Formula & Space group & System & Theory & Computed band-gap energy [eV] & experimental value \\
\hline
rhombohedral RuMo & R-3m & cell parameters taken from RuRh & optB86b-vdW & 0.0 & unstrained Mo0.5Ru0.5 (alloy): band gap 0 eV (a metal, no gap) \\
cubic lithium zinc phosphide (LiZnP) & F-43m & - & DFT-HSE06 & 1.9 & band gap 2.04 eV (half-Heusler) \\
ScAuGe & F-43m & - & DFT-HSE06 & 0.8 & - \\
rocksalt strontium monosulfide & - & +4.5% [001]/[110] shear strain & r2SCANh & 3.3 & unstrained SrS (Fm-3m): band gap 4.1 eV \\
Al4Sb3P & P-43m & - & PBE+D3(BJ) & 0.8 & - \\
löllingite (iron diarsenide) & - & +3% axial strain along [100] at fixed cross-section & DFT-r2SCAN & 0.4 & unstrained FeAs2 (marcasite, Pnnm): band gap 0.2 eV (single crystal, electrical resistivity) \\
stannite Cu2ZnGeSe4 & I-42m & - & B3LYP & 0.9 & Cu2ZnGeSe4 (phase not stated): band gap 1.57 eV (300 K, direct, average or recommended value) \\
cubic Al$_{3}$Cu & Pm-3m & - & DFT-PBEsol & 0.0 & - \\
trigonal MgZn$_{2}$S$_{3}$ & P3m1 & - & GW (G0W0@PBE) & 3.6 & - \\
rocksalt common salt & Fm-3m & under an applied pressure of 2 GPa & DFT-HSE06 & 6.9 & NaCl (Fm-3m) at ambient pressure: band gap 9.0 eV \\
Ga4PAs3 & P-43m & - & DFT-HSE06 & 1.7 & Ga4PAs3 (alloy, F-43m): band gap 1.72 eV (film, photoluminescence) \\
hexagonal LaAuGe & P6$_{3}$mc & +0.8% [0001] uniaxial strain & r2SCAN+SOC & 0.0 & - \\
cubic Ni$_{2}$AgSn & Fm-3m & - & DFT (LDA) & 0.0 & - \\
rocksalt barium monosulfide & Fm-3m & under an applied pressure of 1.5 GPa & HSE06@PBE & 3.0 & BaS (Fm-3m) at ambient pressure: optical gap 3.88 eV (at an unstated temperature) \\
tetragonal GaBP$_{2}$ & P-4m2 & +2% biaxial strain parallel to (001) & AM05 & 0.6 & - \\
tetragonal zinc aluminum selenide (ZnAl$_{2}$Se$_{4}$) & I-4 & - & rev-vdW-DF2 & 2.1 & band gap 3.52 eV (13 K, optical energy gap) \\